Formula & Symmetry & System & Theory & Result & lab value \\
\hline
CeAs & Fm-3m & - & DFT (PBEsol) & cell length a 5.879 Å & a = 6.078 Å (NaCl type) \\
Cd3Zn3S5Te & P3m1 & point defect Cu_Zn (site 1 of 3), substituted fraction x = 1/9 & DFT (PBE) & cell length a 4.083 Å; unit cell dimension c 20.29 Å; ⟨d⟩ from the doped site to its 4 NNs 2.393 Å; per-atom volume change ΔV/V_0 -0.784 % & - \\
LuTaO4 & Cmmm & - & DFT (r2SCAN) & cell length a 6.858 Å; b lattice parameter 7.041 Å; unit cell dimension c 3.198 Å; density 9.031 g cm⁻³; avg. NN distance r_NN 2.018 Å; average distance between Ta and its 6 nearest neighbours 2.011 Å & LuTaO4 (phase not stated): density 9.75 g/cm³ \\
ordered Ge0.5Si0.5O2 & Cmmm & - & DFT (PBE) & cell length a 6.144 Å; b lattice parameter 6.207 Å; unit cell dimension c 2.809 Å; density 5.106 g cm⁻³; avg. NN distance r_NN 1.829 Å; minimum distance between any two atoms 1.815 Å & - \\
Sc2Nb2BC & Cm & point defect Hf_Sc (site 3 of 3), with 12.5% hafnium & DFT (PBE) & cell length a 11.19 Å; b lattice parameter 6.502 Å; unit cell dimension c 6.477 Å; ⟨d⟩ from the doped site to its 3 NNs 2.325 Å; per-atom volume change ΔV/V_0 -0.374 % & - \\
hcp Sc & P63/mmc & Li substituting for Sc, 1 in 36 & DFT (PBEsol) & cell length a 3.270 Å; unit cell dimension c 5.083 Å; ⟨d⟩ from the doped site to its 12 NNs 3.231 Å; per-atom volume change ΔV/V_0 -0.407 % & - \\
Na4SnS4 & P-421c & - & DFT (PBEsol) & cell length a 7.795 Å; unit cell dimension c 6.932 Å; density 2.672 g cm⁻³; avg. NN distance r_NN 2.576 Å; minimum distance between any two atoms 2.408 Å & a = 7.842 Å (single crystal, 296 K, single-crystal X-ray diffraction), density 2.64 g/cm³ (tetragonal, directly measured) \\
SnPt3S4Se4 & P2/m & - & rVV10 & cell length a 6.476 Å; b lattice parameter 3.740 Å; unit cell dimension c 10.72 Å & - \\
Ga6P3Sb2As & P1 & point defect Cd_Ga (site 1 of 3), substituted fraction x = 1/18 & DFT (r2SCAN) & cell length a 5.712 Å; b lattice parameter 7.025 Å; unit cell dimension c 8.116 Å; ⟨d⟩ from the doped site to its 4 NNs 2.622 Å; per-atom volume change ΔV/V_0 0.893 % & - \\
RbLaO2 & R-3m & - & DFT (PBE) & cell length a 3.759 Å; unit cell dimension c 19.80 Å; density 5.270 g cm⁻³; avg. NN distance r_NN 2.614 Å; minimum distance between any two atoms 2.477 Å & a = 3.739, c = 19.64 Å (diffraction) \\
Zr2AlN MAX phase & - & point defect O_N, with 12.5% oxygen & DFT (PBE) & cell length a 3.250 Å; unit cell dimension c 14.40 Å; ⟨d⟩ from the doped site to its 6 NNs 2.302 Å; per-atom volume change ΔV/V_0 -0.152 % & - \\
ordered In0.5Ga0.5S & R3m & point defect Sb_S (next to 3 Ga), with 7.14% antimony & PBE+D3(BJ) & cell length a 3.777 Å; unit cell dimension c 23.38 Å; ⟨d⟩ from the doped site to its 3 NNs 2.624 Å; per-atom volume change ΔV/V_0 1.812 % & - \\
ZrNCl & - & point defect Se_Cl in a sheet, substituted fraction x = 1/8 & DFT (PBEsol) & cell length a 3.592 Å; out-of-plane distance between the outermost atoms 6.329 Å; ⟨d⟩ from the doped site to its 6 NNs 2.991 Å; relative variation of the area per atom 0.046 % & - \\
W3MoS2Se6 & Pm & - & PBE+D3(BJ) & cell length a 5.622 Å; b lattice parameter 3.247 Å; unit cell dimension c 12.64 Å & - \\
HfPdSi & Pnma & point defect Sc_Hf, with 25% scandium & DFT (PBEsol) & cell length a 6.515 Å; b lattice parameter 3.857 Å; unit cell dimension c 7.547 Å; ⟨d⟩ from the doped site to its 15 NNs 3.025 Å; per-atom volume change ΔV/V_0 0.433 % & - \\
MnFe2Co & Imm2 & - & DFT (PBE) & cell length a 2.816 Å; b lattice parameter 4.029 Å; unit cell dimension c 8.038 Å; density 8.214 g cm⁻³; avg. NN distance r_NN 2.451 Å; minimum distance between any two atoms 2.448 Å & - \\
Cd4S3Te & P3m1 & - & DFT (r2SCAN) & cell length a 4.279 Å; unit cell dimension c 13.98 Å; density 5.046 g cm⁻³; avg. NN distance r_NN 2.580 Å; average distance between Te and its 4 nearest neighbours 2.777 Å & - \\
ordered GaSe0.5S0.5 & P-6m2 & - & PBE+D3(BJ) & cell length a 3.694 Å; unit cell dimension c 15.60 Å & - \\
TiIrO4 & Cmmm & Ga substituting for Ir, 1 in 4 & DFT (PBEsol) & cell length a 6.428 Å; b lattice parameter 6.453 Å; unit cell dimension c 3.035 Å; ⟨d⟩ from the doped site to its 6 NNs 1.976 Å; per-atom volume change ΔV/V_0 -0.820 % & - \\
Ge3SiO8 & C2 & - & DFT (PBE) & cell length a 7.205 Å; b lattice parameter 7.196 Å; unit cell dimension c 7.203 Å & - \\
PdCu4Al4Sn & Cm & - & DFT (PBEsol) & cell length a 12.31 Å; b lattice parameter 4.154 Å; unit cell dimension c 7.006 Å & - \\
ordered HfGe0.5Si1.5 & C2 & - & DFT (PBEsol) & cell length a 5.051 Å; b lattice parameter 8.618 Å; unit cell dimension c 5.128 Å; density 8.784 g cm⁻³; avg. NN distance r_NN 2.644 Å; average distance between Hf and its 10 nearest neighbours 2.811 Å & - \\
HfWO5 & Pm & - & DFT (r2SCAN) & cell length a 3.882 Å; b lattice parameter 3.780 Å; unit cell dimension c 6.530 Å & - \\
Heusler LiPd2Ge & - & - & DFT (r2SCAN) & cell length a 6.028 Å; density 8.868 g cm⁻³; avg. NN distance r_NN 2.610 Å; minimum distance between any two atoms 2.610 Å & a = 6.01 Å (Heusler (L2_1A type), X-ray diffraction) \\
WVS4 & P-6m2 & point defect Fe_W, substituted fraction x = 1/4 & PBE+D3(BJ) & cell length a 3.137 Å; unit cell dimension c 11.73 Å; ⟨d⟩ from the doped site to its 6 NNs 2.322 Å; per-atom volume change ΔV/V_0 -1.518 % & - \\
TiNbCN & P3m1 & point defect B_C, with 11.1% boron & DFT (PBEsol) & cell length a 2.971 Å; unit cell dimension c 5.535 Å; ⟨d⟩ from the doped site to its 6 NNs 2.242 Å; per-atom volume change ΔV/V_0 0.717 % & - \\
TaMoS4 & P-6m2 & - & PBE+D3(BJ) & cell length a 3.230 Å; unit cell dimension c 11.99 Å & - \\
Mg6SiGe2 & Immm & - & DFT (PBEsol) & cell length a 4.491 Å; b lattice parameter 6.345 Å; unit cell dimension c 13.46 Å & - \\
Na2Cd3S4 & P-43m & - & DFT (PBEsol) & cell length a 6.052 Å & - \\
BaS2 & C2/c & - & DFT (PBE) & cell length a 9.324 Å; b lattice parameter 4.823 Å; unit cell dimension c 9.099 Å & a = 9.299, b = 4.736, c = 8.993 Å (diffraction, on the paper's own axes) \\
In5GaP2As4 & Pm & point defect Cd_In (site 3 of 5), substituted fraction x = 1/10 & DFT (PBE) & cell length a 7.429 Å; b lattice parameter 4.212 Å; unit cell dimension c 10.51 Å; ⟨d⟩ from the doped site to its 4 NNs 2.629 Å; per-atom volume change ΔV/V_0 -0.474 % & - \\
MgGeN2 & P3m1 & - & DFT (PBE) & cell length a 3.245 Å; unit cell dimension c 5.418 Å; density 4.201 g cm⁻³; avg. NN distance r_NN 1.898 Å; minimum distance between any two atoms 1.786 Å & MgGeN2 (Pna21): density 4.41 g/cm³ (X-ray density, X-ray powder diffraction) \\